| compound | symmetry | theory | result | experiment |
|---|---|---|---|---|
| Ba2GaTaO6 | Fm-3m | GGA-PBE | formation energy -2.71 eV per atom | - |
| Al2SiO5 | C2/c | HSE06 hybrid DFT | computed least direct gap 7.93 eV | Al2SiO5 (Pnma): band gap 9.1 eV (single crystal, XPS valence edge plus core-level electron energy loss onset) |
| trigonal SrTiTeO6 | No. 149 | r2SCAN meta-GGA | density 4.76 g/cm³; energy above competing phases -39 meV/atom; cohesive energy 5.32 eV/atom | - |
| MgInSe2 | I-4 | HSE06 hybrid DFT | computed band gap 0.64 eV | - |